{"compound": "Si4N5", "space_group": "C2/m", "method": "r²SCAN", "calculated electronic band gap [eV]": 3.3}
{"compound": "LiGdAg8Hg14B8Se32", "space_group": "P-4", "method": "HSE", "calculated electronic band gap [eV]": 0.8}
{"compound": "Zn3Ti2O7", "space_group": "Cmc21", "method": "HSE", "calculated electronic band gap [eV]": 4.2}
{"compound": "MgTiNb7Ge4C6", "space_group": "Pm", "method": "r²SCAN", "calculated electronic band gap [eV]": 0.0}
{"compound": "Ti2TaO2N", "space_group": "Pmm2", "method": "r²SCAN", "calculated electronic band gap [eV]": 0.0}
{"compound": "Sr2NiTaO6", "space_group": "I4/m", "method": "HSE", "calculated electronic band gap [eV]": 1.1}
{"compound": "Mg9Zn3GeSe13", "space_group": "R3", "method": "HSE", "calculated electronic band gap [eV]": 2.2}
{"compound": "Mg4InAsTe4", "space_group": "Cmc21", "method": "HSE", "calculated electronic band gap [eV]": 2.6}
{"compound": "K2Zr2SnO7", "space_group": "Pnma", "method": "HSE", "calculated electronic band gap [eV]": 4.9}
{"compound": "Mg3WN4", "space_group": "Pnma", "method": "r²SCAN", "calculated electronic band gap [eV]": 3.7}
{"compound": "Ti8TaSi15O47N", "space_group": "P1", "method": "r²SCANh", "calculated electronic band gap [eV]": 4.2}
{"compound": "Ge3Te2O12", "space_group": "R-3", "method": "HSE", "calculated electronic band gap [eV]": 4.1}
{"compound": "W12O35S", "space_group": "P4mm", "method": "HSE", "calculated electronic band gap [eV]": 1.6}
{"compound": "Na3SbBr6", "space_group": "P21/c", "method": "HSE", "calculated electronic band gap [eV]": 3.7}
{"compound": "double perovskite Sr2AlSbO6", "method": "HSE", "calculated electronic band gap [eV]": 4.2}
{"compound": "KZnP", "space_group": "P63/mmc", "method": "HSE", "calculated electronic band gap [eV]": 1.7}
{"compound": "Pt3CuAg2", "space_group": "P-3m1", "method": "r²SCAN+rVV10", "calculated electronic band gap [eV]": 0.0}
{"compound": "NaSrSbSe3", "space_group": "P1", "method": "G0W0 with spin-orbit coupling", "calculated electronic band gap [eV]": 2.6}
{"compound": "GeSb7Te4", "space_group": "P-3m1", "method": "r²SCAN+rVV10", "calculated electronic band gap [eV]": 0.0}
{"compound": "Mg2WMo5Se8", "space_group": "P1", "method": "HSE", "calculated electronic band gap [eV]": 1.9}
{"compound": "Ag3TaTe4", "space_group": "Pm", "method": "HSE", "calculated electronic band gap [eV]": 0.0}
{"compound": "rock-salt ScAs", "space_group": "Fm-3m", "method": "r²SCAN", "calculated electronic band gap [eV]": 0.0, "expt.": "band gap 0 eV (metallic, no gap)"}
{"compound": "NaSbTeO6", "space_group": "P-31c", "method": "r²SCAN", "calculated electronic band gap [eV]": 3.3}
{"compound": "CdGe(SO4)2", "space_group": "C2/m", "method": "HSE", "calculated electronic band gap [eV]": 4.9}